La11In6Ge4 (I4/mmm): theory against experiment

Volume. Calculations give 30.31 Å³/atom with DFT-r2SCAN. In the lab it is 29.20 Å³/atom (diffraction).